Simulation summary

Crystal & Symmetry & System & Theory & V/N [Å3/atom] & experimental value \\
\hline
LiYbAs & P63/mmc & - & DFT (r2SCAN) & 19.7 & - \\
K$_2$SrMgSb$_2$ & #26 & - & HSEsol & 33.0 & - \\
Cs$_3$Fe$_4$S$_6$ & #2 & - & DFT (r2SCAN) & 28.0 & - \\
Ir2VGa & Fm-3m & - & DFT (r2SCAN) & 14.0 & - \\
ScFeCo & #91 & - & DFT (PBE) & 14.1 & - \\
Li$_2$CuAlP$_2$ & #115 & - & r2SCAN+rVV10 & 14.7 & - \\
NbCoBe$_4$ & #187 & - & DFT (r2SCAN) & 10.1 & - \\
Ta$_5$C$_4$ & #87 & - & DFT (PBE) & 12.2 & - \\
hexagonal perovskite rubidium cobalt trichloride & - & - & r2SCAN+U & 25.7 & - \\
CsCo$_3$S$_4$ & #46 & - & DFT (r2SCAN) & 26.2 & - \\
BaPbCu$_4$O$_6$ & #20 & - & DFT (r2SCAN) & 13.8 & - \\
Li$_5$AsSe & #123 & - & DFT (r2SCAN) & 15.9 & - \\
NaLaSe$_2$ & #166 & - & HSEsol & 27.8 & - \\
HgSi2O4Cl2 & P-1 & - & r2SCAN+rVV10 & 18.5 & - \\
molysite (iron trichloride) & #148 & - & r2SCAN+rVV10 & 22.8 & volume = 23.12 Å³/atom (diffraction) \\
TaBeB & #62 & - & DFT (PBE) & 10.2 & - \\
CoFe$_2$CrO$_6$ & #146 & - & r2SCAN+U & 9.7 & - \\
CsWCl$_5$ & #12 & - & r2SCAN+rVV10 & 27.3 & - \\
Mn$_3$Ge$_2$Sb & #187 & - & DFT (r2SCAN) & 17.0 & - \\
MnCoAs & #129 & - & DFT (r2SCAN) & 13.8 & - \\
AgP2 & P21/c & - & DFT (r2SCAN) & 18.9 & volume = 18.76 Å³/atom (diffraction) \\
Be2PN3 & Imm2 & - & DFT (PBE) & 7.9 & - \\
Pb$_2$MnSiO$_6$ & #11 & - & r2SCAN+U & 13.5 & - \\
Mn$_2$CrO$_4$ & #15 & - & r2SCAN+U & 11.0 & - \\
Rb$_3$Au$_6$Hg & #65 & - & DFT (r2SCAN) & 28.2 & - \\
RbLiCrO$_4$ & #159 & - & DFT (PBE) & 17.3 & RbLiCrO4 (P63): volume = 16.89 Å³/atom (diffraction) \\
CoNi$_7$ & #123 & - & DFT (r2SCAN) & 10.5 & - \\
MnFeCl4 & P21212 & - & r2SCAN+U & 22.0 & - \\
SrPt$_2$Al$_4$Sn & #99 & - & DFT (PBE) & 20.6 & - \\
Li$_3$ZnInGe$_2$ & #160 & - & r2SCAN+rVV10 & 16.9 & - \\
zirconium(I) bromide & #12 & - & DFT (PBE) & 25.5 & ZrBr (R-3m): volume = 24.86 Å³/atom (diffraction) \\
PaNiPt$_2$ & #62 & non-spin-polarized & DFT (r2SCAN) & 16.9 & - \\